Compound & Space group & Functional & Remark & Theoretical bandgap [eV] & experimental value \\
\hline
BiVO2F6 & Amm2, #38 & hybrid DFT (HSE06) & - & 3.39 & - \\
praseodymium oxytelluride & I4/mmm, #139 & hybrid DFT (HSE06) & 4f levels left out & 2.36 & band gap = 2.6 eV (powder, diffuse reflectance) \\